orthorhombic Ag5Cu3 (Amm2, No. 38), uniaxially strained by -0.8% along [010] | PBEsol | DOS near EF (about ±0.2 eV): 0.264 states/eV per atom | uniaxial tensile stress (negative in compression): -0.796 GPa
trigonal FePd2Pt (P3m1, No. 156), ferromagnetic alignment | MS-B86bl | cell volume per atom: 14.2 Å3/atom
monoclinic HfN4Zr3 (C2/m, No. 12), uniaxially strained by -1.5% along [100] | r2SCAN | largest N–ligand distance in the first coordination shell: 2.313 Å | average transverse strain: 0.442 %
monoclinic CuInTe2 (Pm, No. 6) | r²SCAN+D3(BJ) | ΔEf: -0.19 eV per atom [expt.: CuInTe2 (I-42d): formation enthalpy -107.1 kJ/mol]
monoclinic GeO8Sn2Zn2 (C2/m, No. 12) | HSE06 | calculated bandgap: 3.30 eV
MnPt2Ni4 (C2/m) | PBEsol | ΔEf: -0.06 eV per atom
hexagonal NaSbSr (P6_3/mmc, No. 194) | HSE06 | calculated minimum direct band gap: 0.264 eV
tetragonal AsBiNa2Zn2 (P-4m2, No. 115) | r2SCAN | wavenumber of the lowest-lying optical phonon at the Brillouin zone centre (negative if imaginary): 43.54 cm^-1
tetragonal MoPtTi2 (P4/mmm, No. 123) | r2SCAN | longitudinal sound speed in the polycrystalline material: 5.081 km/s | vt (polycrystal): 2.251 km/s | ΘD (elastic): 302.8 K
hexagonal GaMn6Si5Zr (P-6m2, No. 187) | r2SCAN | vt (polycrystal): 4.458 km/s | ΘD (elastic): 620.0 K
orthorhombic Ni4RuSi5 (Cmmm, No. 65) | vdW-DF2 (remark: doubtful: it includes the strain energy of another functional's geometry) | ΔEf: 0.08 eV per atom
monoclinic AgKO2 (C2/c, No. 15) | HSE06 | cell volume per atom: 20.1 Å3/atom
tetragonal Ir3V2Zn (P4/mmm, No. 123) | r2SCAN | ΔEf: -0.50 eV per atom
cubic HfO6RhSr2 (Fm-3m, No. 225), at 10 GPa | PBEsol | DOS near EF (about ±0.2 eV): 0.470 states/eV per atom
WSe2 (P-6m2), +1.5% biaxial strain in the (0001) plane | rev-vdW-DF2 | directionally averaged hole effective mass (harmonic mean): 0.895 m0 | energy difference ΔE with respect to the unstrained lattice: 6.141 meV per atom | average in-plane stress (σxx + σyy)/2 (tensile > 0): 3.086 GPa [expt.: WSe2 (monolayer, P63/mmc): hole mass 0.45 m_e (monolayer, temperature dependence of Shubnikov-de Haas oscillation amplitude)]
C18H10F2N2Se4 (P-1) | r2SCAN (remark: doubtful: it includes the strain energy of another functional's geometry) | ΔEf: -0.08 eV per atom
Ga4TeSe3 (Cm), +2.4% uniaxial strain along [010], other dimensions held | rev-vdW-DF2 | directionally averaged hole effective mass (harmonic mean): 0.140 m0 | energy difference ΔE with respect to the unstrained lattice: 3.520 meV per atom | uniaxial tensile stress (negative in compression): 1.850 GPa
rhombohedral MnS2Te (R-3m, No. 166), (0001)-plane biaxial strain: -2% | LDA | DOS near EF (about ±0.2 eV): 0.613 states/eV per atom | avg. Fermi velocity vF: 4.304 10⁵ m/s | near-EF spin polarization: -49.12 % | highest spin magnetic moment among all atomic sites: 1.814 μB | MCA energy density (+ easy axis, − easy plane): -1.435 MJ/m³ | μ_orb of the most magnetic element: 0.021 μB
Mg2In4AlZnSn4 (I222), -1.5% biaxial strain in the (010) plane, other dimensions held | PBEsol (remark: doubtful) | DOS near EF (about ±0.4 eV): 0.363 states/eV per atom | energy difference ΔE with respect to the unstrained lattice: 3.831 meV per atom
monoclinic As3BIn4Sb2 (Cm, No. 8) | r2SCAN | ΔEf: -0.14 eV per atom
monoclinic CoPSe (P2_1/c, No. 14) | HSE06 | d_min(Co–first shell): 2.213 Å | largest Co–ligand distance in the first coordination shell: 2.411 Å
cubic HfO6Sr2Zr (Fm-3m, No. 225) | HISS | calculated bandgap: 5.92 eV
Cs2GeCl5Br (I4mm), -1.5% uniaxial strain along [001] | HSE06 | cell volume per atom: 32.7 Å3/atom
cubic Hf4Ir4Mo3WZr4 (P-43m, No. 215) | HSE06 | DOS near EF (about ±0.4 eV): 0.642 states/eV per atom
orthorhombic C6H6 (Pbca, No. 61) | r²SCAN+D3(BJ) | directionally averaged hole effective mass (harmonic mean): 2.435 m0
tetragonal Co6NbSc4Ta (I4/mmm, No. 139) | r2SCAN | ΔEf: -0.30 eV per atom
monoclinic BaGaO6Ti2 (Cm, No. 8) | SevenNet-l3i5 (machine-learned potential) (remark: without LO-TO splitting) | highest Γ-point phonon frequency: 721 cm^-1
tetragonal AlMn5Pb2 (I4/mmm, No. 139) | HSE03 (remark: doubtful: it relaxed to a cell whose proportions differ from the given one's by over 8%) | calculated bandgap: 0.00 eV
trigonal CCuS2Ta2 (P3m1, No. 156) | SevenNet-0 (machine-learned potential) | bulk modulus: 149 GPa
tetragonal PtRh2Y3 (P4/mmm, No. 123), lattice fixed to that of Sc3Rh2Pt | PBEsol (remark: doubtful) | DOS near EF (about ±0.2 eV): 0.418 states/eV per atom
perovskite FeO3Sr, +2% (001) biaxial strain, out-of-plane dimension fixed | HLE17 | net spin moment: 0.83 Bohr magnetons per atom [expt.: unstrained FeO3Sr (Pm-3m): saturation moment per atom 0.7 μB (in a saturating field, 4 K, pulsed-field magnetization along [111])]
hexagonal GaInO3 (P6_1, No. 169) | r2SCAN | cell volume per atom: 15.8 Å3/atom [expt.: GaInO3 (P63/mmc): volume 11.42 Å³/atom (diffraction)]